Calculated properties

Formula & Space group & Theory & Remark & Volume per atom [Å³/atom] & measured \\
\hline
rubidium sodium lead arsenide (RbNaPb2As2) & P3m1 & HSE06 hybrid DFT & - & 32.3 & - \\
B1 cadmium(II) oxide & - & r2SCAN+D3(BJ) & - & 13.0 & volume 12.94 Å³/atom (diffraction) \\
WCo8 intermetallic & I4/mmm & GGA-PBEsol & - & 10.8 & - \\
Cs2KRbTeSe5 & Cm & optPBE-vdW & - & 37.0 & - \\
Yb2PdIr3 intermetallic & R-3m & r2SCAN meta-GGA & doubtful: two programs disagree under PBEsol & 17.5 & - \\
Zr2TiGeO8 & Cmmm & r2SCAN meta-GGA & - & 11.4 & - \\
silver indium telluride & R3m & r2SCAN meta-GGA & - & 34.2 & AgInTe2 (I-42d): volume 33.02 Å³/atom (diffraction) \\
La2Sb4O8BrCl & I4/mmm & SevenNet-0+D3(BJ) (machine-learned potential) & - & 16.7 & - \\